First-principles data

NbIr [P4/mmm] by DFT-r2SCAN → lattice parameter a 2.863 Å, c-axis lattice parameter 3.868 Å, calculated density 14.93 g/cm³, avg. NN distance rNN 2.800 Å [experiment: a = 2.848, c = 3.863 Å (diffraction), density = 15.2 g/cm³ (L1_0)]
triclinic SnPbCd2Br4I4 [P-1], +2.25% equibiaxial strain in (100) by r2SCAN+rVV10 → lattice parameter a 7.876 Å, b-axis lattice constant 8.147 Å, c-axis lattice parameter 8.725 Å, calculated density 5.217 g/cm³, avg. NN distance rNN 2.916 Å, shortest Sn–neighbor distance in the first coordination shell 3.004 Å
orthorhombic TaMn2B4 [Immm] by DFT-PBEsol → lattice parameter a 3.018 Å, b-axis lattice constant 3.122 Å, c-axis lattice parameter 12.78 Å, calculated density 9.216 g/cm³, avg. NN distance rNN 1.962 Å
TiO2(B), -0.5% uniaxial strain parallel to [100] by DFT-r2SCAN → lattice parameter a 12.15 Å, b-axis lattice constant 3.750 Å, c-axis lattice parameter 6.565 Å, calculated density 3.706 g/cm³, avg. NN distance rNN 1.856 Å, shortest O–neighbor distance in the first coordination shell 1.770 Å [experiment: TiO2 (C2/m): a = 12.179, b = 3.741, c = 6.525 Å (powder, diffraction, on the paper's own axes); unstrained TiO2 (TiO2(B), monoclinic, C2/m): density = 3.73 g/cm³]
orthorhombic TaMoRh8 [Cmmm], +2% equibiaxial strain in (001) by DFT-r2SCAN → lattice parameter a 3.932 Å, b-axis lattice constant 19.60 Å, c-axis lattice parameter 3.770 Å, calculated density 12.58 g/cm³, avg. NN distance rNN 2.694 Å, shortest Rh–neighbor distance in the first coordination shell 2.650 Å
tetragonal YFeIrSi2 [I-4m2], +1% equibiaxial strain in (001) by DFT-r2SCAN → lattice parameter a 4.059 Å, c-axis lattice parameter 9.621 Å, calculated density 8.236 g/cm³, avg. NN distance rNN 2.496 Å, shortest Y–neighbor distance in the first coordination shell 3.129 Å, longest Y bond length in the first coordination shell 3.147 Å
orthorhombic Ru2Ir3Co [Amm2], -1% uniaxial strain parallel to [100] by DFT-PBEsol → lattice parameter a 4.216 Å, b-axis lattice constant 2.701 Å, c-axis lattice parameter 13.92 Å, calculated density 17.55 g/cm³, avg. NN distance rNN 2.596 Å, shortest Ir–neighbor distance in the first coordination shell 2.560 Å
CrH3 [Pm-3m] by DFT-PBEsol → lattice parameter a 2.708 Å, calculated density 4.600 g/cm³, avg. NN distance rNN 1.915 Å
triclinic C6F8O4 [P-1] by HSE06+D3 → lattice parameter a 4.489 Å, b-axis lattice constant 5.311 Å, c-axis lattice parameter 10.02 Å, calculated density 2.130 g/cm³, avg. NN distance rNN 1.301 Å, shortest O–neighbor distance in the first coordination shell 1.195 Å
rhombohedral AuTaBr6 [R-3], under 2 GPa pressure by DFT-HSE06 → lattice parameter a 6.505 Å, c-axis lattice parameter 17.94 Å, calculated density 6.497 g/cm³, avg. NN distance rNN 2.541 Å, shortest Ta–neighbor distance in the first coordination shell 2.502 Å, longest Ta bond length in the first coordination shell 2.502 Å
rhombohedral Ge2S3H2 [R-3], under 1.5 GPa pressure by HSE06+D3 → lattice parameter a 9.431 Å, c-axis lattice parameter 21.03 Å, calculated density 2.995 g/cm³, avg. NN distance rNN 1.813 Å, shortest H–neighbor distance in the first coordination shell 1.510 Å, longest H bond length in the first coordination shell 1.523 Å
trigonal Sc2Zr3N4 [P-3m1] by DFT-r2SCAN → lattice parameter a 3.233 Å, c-axis lattice parameter 13.11 Å, calculated density 5.873 g/cm³, avg. NN distance rNN 2.260 Å
rhombohedral W7Co6 [R-3m], -1.2% equibiaxial strain in (10-10) by DFT-r2SCAN → lattice parameter a 4.797 Å, c-axis lattice parameter 25.43 Å, calculated density 16.32 g/cm³, avg. NN distance rNN 2.452 Å, shortest Co–neighbor distance in the first coordination shell 2.310 Å, longest Co bond length in the first coordination shell 2.923 Å
rhombohedral Fe3Si2 [R-3m], -1.5% equibiaxial strain in (0001) by DFT-PBEsol → lattice parameter a 4.761 Å, c-axis lattice parameter 18.09 Å, calculated density 6.274 g/cm³, avg. NN distance rNN 2.363 Å, shortest Si–neighbor distance in the first coordination shell 2.357 Å, longest Si bond length in the first coordination shell 2.446 Å
tetragonal CoNi3 [P4/nmm] by DFT-PBEsol → lattice parameter a 2.447 Å, c-axis lattice parameter 13.87 Å, calculated density 9.395 g/cm³, avg. NN distance rNN 2.445 Å
orthorhombic Pd5Bi [Cmme] by DFT-r2SCAN → lattice parameter a 5.732 Å, b-axis lattice constant 7.895 Å, c-axis lattice parameter 8.686 Å, calculated density 12.52 g/cm³, avg. NN distance rNN 2.805 Å, shortest Pd–neighbor distance in the first coordination shell 2.786 Å
orthorhombic NiAg8In5 [Amm2] by DFT-r2SCAN → lattice parameter a 4.603 Å, b-axis lattice constant 3.111 Å, c-axis lattice parameter 36.34 Å, calculated density 9.547 g/cm³, avg. NN distance rNN 2.856 Å, shortest Ni–neighbor distance in the first coordination shell 2.843 Å
cubic NaBaHgBi [F-43m] by DFT-HSE06 → lattice parameter a 8.157 Å, calculated density 6.974 g/cm³, avg. NN distance rNN 3.532 Å
orthorhombic TlPbI2Br [Pmmm], under 1 GPa pressure by DFT-r2SCAN → lattice parameter a 4.281 Å, b-axis lattice constant 5.677 Å, c-axis lattice parameter 8.412 Å, calculated density 6.054 g/cm³, avg. NN distance rNN 3.218 Å, shortest Br–neighbor distance in the first coordination shell 2.838 Å
NaNdO2 [R-3m] by DFT-PBEsol → lattice parameter a 3.504 Å, c-axis lattice parameter 16.57 Å, calculated density 5.633 g/cm³, avg. NN distance rNN 2.401 Å, shortest O–neighbor distance in the first coordination shell 2.348 Å, longest O bond length in the first coordination shell 2.561 Å
alpha-tetrathiafulvalene (C6H4S4), +0.5% equibiaxial strain in (001) by r2SCAN+D3(BJ) → lattice parameter a 7.292 Å, b-axis lattice constant 3.914 Å, c-axis lattice parameter 13.63 Å, calculated density 1.777 g/cm³, avg. NN distance rNN 1.307 Å, shortest H–neighbor distance in the first coordination shell 1.080 Å [experiment: C6H4S4 (P21/c): a = 7.352, b = 4.018, c = 13.901 Å (single crystal, 290 K, single-crystal X-ray diffraction, on the paper's own axes)]
triclinic Zn2In2GaGe [P1] by DFT-r2SCAN → lattice parameter a 4.053 Å, b-axis lattice constant 5.222 Å, c-axis lattice parameter 6.310 Å, calculated density 6.986 g/cm³, avg. NN distance rNN 2.681 Å
orthorhombic In2Ga3P5 [Imm2], -0.8% equibiaxial strain in (100) by DFT-HSE06 → lattice parameter a 3.999 Å, b-axis lattice constant 19.84 Å, c-axis lattice parameter 5.584 Å, calculated density 4.451 g/cm³, avg. NN distance rNN 2.387 Å, shortest Ga–neighbor distance in the first coordination shell 2.349 Å
Cr3GaC2 [P63/mmc] by DFT-r2SCAN → lattice parameter a 2.972 Å, c-axis lattice parameter 16.90 Å, calculated density 6.416 g/cm³, avg. NN distance rNN 2.100 Å